1. Pt5Se4 (P21/c): optB88-vdW lattice constant a 6.684 Å, lattice constant b 4.691 Å, lattice constant c 11.330 Å, cell angle β 101.47 degrees; vs experiment: a = 6.584, b = 4.602, c = 11.1 Å (single crystal, X-ray diffraction, on the paper's own axes)
2. Heusler GaHfNi2: DFT-PBE lattice constant a 6.088 Å; vs experiment: a = 6.045 Å (diffraction)
3. rhodium(III) oxide (R-3c, #167): LAK volume 11.1 Å³/atom
4. BLiO3Sr (P21/c, #14): LAK energy of formation -2.85 eV/atom
5. niningerite (magnesium sulfide): revPBE+D3 highest phonon at Γ with LO-TO splitting 420 cm⁻¹, LO phonon at Γ 420 cm⁻¹; vs experiment: zone-centre LO phonon = 430 cm⁻¹ (NaCl type)
6. red lead (Pb3O4), on the r2SCAN structure: HSE06 with spin-orbit coupling calculated band gap 2.03 eV; vs experiment: band gap = 2.14 eV (red lead)
7. 211 MAX phase vanadium aluminum carbide: r²SCAN0 Debye temperature 771 K; vs experiment: Debye temperature = 658 K (211 MAX phase, calorimetric)
8. brucite magnesium hydroxide: DFT-PBE highest phonon at Γ with LO-TO splitting 3747 cm⁻¹
9. VOCl (Pmmn): B3LYP (remark: it relaxed far from the starting structure; in its own antiferromagnetic order) net moment 0.00 μB/atom
10. C15 Co2Ta: DFT-r2SCAN lattice constant a 6.750 Å; vs experiment: a = 6.72 Å (MgCu2 type (C15))
11. rock-salt vanadium monoxide: HSEsol Debye temperature 676 K; vs experiment: Debye temperature = 614 K
12. C15 ZrCr2 (Fd-3m): optB88-vdW energy of formation -0.04 eV/atom
13. chalcopyrite silver aluminum sulfide (I-42d, #122): MS2 volume 21.1 Å³/atom; vs experiment: volume = 20.80 Å³/atom (diffraction)
14. zinc-blende gallium nitride: optB88-vdW calculated band gap 1.59 eV; vs experiment: band gap = 3.3 eV (zincblende, 0 K)
15. MoO7SeZn2 (P21, #4), on the r2SCAN structure: an optimally tuned hybrid with spin-orbit coupling calculated least direct gap 6.10 eV
16. cubic Laves phase Ir2La: DFT (LDA) volume 18.2 Å³/atom; vs experiment: volume = 18.92 Å³/atom (diffraction)
17. MgO5Te2 (Pbcn, #60): B3LYP calculated band gap 3.88 eV
18. PbRh (P6/mmm, #191): vdW-DF-cx volume 20.7 Å³/atom; vs experiment: volume = 20.61 Å³/atom (diffraction)
19. bismuth telluroiodide (P3m1, #156), on the r2SCAN+rVV10 structure: r²SCAN+rVV10 with independent particles and G0W0's gap (remark: at long wavelengths) refractive index 3.29, birefringence 0.208
20. wulfenite (lead molybdate), on the r2SCAN structure: QSGW with the vertex calculated band gap 4.75 eV
21. tetragonal yttrium phosphate: BEEF-vdW volume 12.3 Å³/atom; vs experiment: volume = 11.94 Å³/atom (diffraction)
22. 1T-zirconium diselenide: DFT-HSE06 (remark: the highest polar mode's) TO phonon at Γ 259 cm⁻¹
23. B1 lead telluride: DFT-PBEsol TO phonon at Γ 44.6 cm⁻¹; vs experiment: zone-centre TO phonon = 31 cm⁻¹ (NaCl structure)
24. szomolnokite (FeSO4·H2O) (C2/c, #15): B3LYP (remark: in its own antiferromagnetic order) net moment 0.00 μB/atom
25. Ru2MnGe (Fm-3m): r²SCANh (remark: in its own antiferromagnetic order) net moment 0.00 μB/atom
26. marcasite-type ruthenium diarsenide, on the r2SCAN structure: r²SCANh calculated least direct gap 1.50 eV
27. C15 Co2Zr: BLYP lattice constant a 6.983 Å; vs experiment: a = 6.935 Å (MgCu2 type)
28. O20P5Rb3Ti3 (Pca21, #29): rev-vdW-DF2 volume 13.9 Å³/atom
29. bismuthinite (bismuth sulfide) (Pnma, #62): PBE0 lattice constant a 11.720 Å, lattice constant b 3.978 Å, lattice constant c 11.192 Å; vs experiment: a = 11.322 Å (powder X-ray diffraction, on the paper's own axes)
30. BBr3O7Pb7 (C2/c, #15): r²SCAN0 calculated band gap 3.85 eV
31. zinc-blende aluminum phosphide (F-43m, #216): BEEF-vdW bulk modulus 84 GPa; vs experiment: bulk modulus = 95 GPa
32. monoclinic chromium(II) sulfide: PBE0 lattice constant a 3.941 Å, lattice constant b 5.895 Å, lattice constant c 6.197 Å, cell angle β 104.02 degrees